Simulation summary

compound; symmetry; case; theory; remark; result; observed
indium gallium aluminum arsenide InGaAl5As7; R3m; -; DFT (r2SCAN); -; "hole conductivity effective mass (directional harmonic mean) 0.300 m0; isotropic shear modulus μ (Hill approximation) 42.17 GPa; polycrystalline Young's modulus (Hill) 105.9 GPa; elastic stiffness constant C11 136.0 GPa; elastic stiffness constant C12 43.94 GPa"; -
C5H9NO3S; P1; at 1.5 GPa; PET-OMat-S+D3(BJ) (machine-learned potential); without LO-TO splitting; highest phonon wavenumber at q = 0 (without LO–TO splitting) 3347 cm⁻¹; C5H9NO3S (P1) at ambient pressure: highest zone-centre phonon = 3390 cm⁻¹ (FTIR)
C4H24Cl2N8NiO8Se4; P-1; on the lattice of C4H24Cl2N8NiO8S4; rVV10; -; largest on-site spin moment 1.479 Bohr magnetons; -
Sn2Pb3STe4; C2/m; -; DFT (PBEsol); -; atomic volume 30.8 Å^3/atom; -
Sc2O2Se; Immm; -; MS-PBEl; -; ΔHf -2.97 eV per atom; -
Sb3S4; P63/m; -; hybrid DFT (HSE06); -; atomic volume 24.8 Å^3/atom; -
Nb3Mo2Cu intermetallic; P4/mmm; -; DFT (PBEsol); -; K0 210 GPa; -
yttrium scandium aluminum oxide Y3ScAl4O12; Pm; -; DFT (PBEsol); -; Debye temperature ΘD from the average sound velocity 738.9 K; -